HfNbCN (P3m1)
functional: DFT (PBEsol)
energy of formation: -1.2 eV per atom

rutile MgF2 (P42/mnm), under uniaxial strain of -1% in the [001] direction
functional: PBEsol+D3
volume: 11 Å³ per atom
expt.: unstrained MgF2 (P42/mnm): volume = 10.73 Å³/atom (diffraction)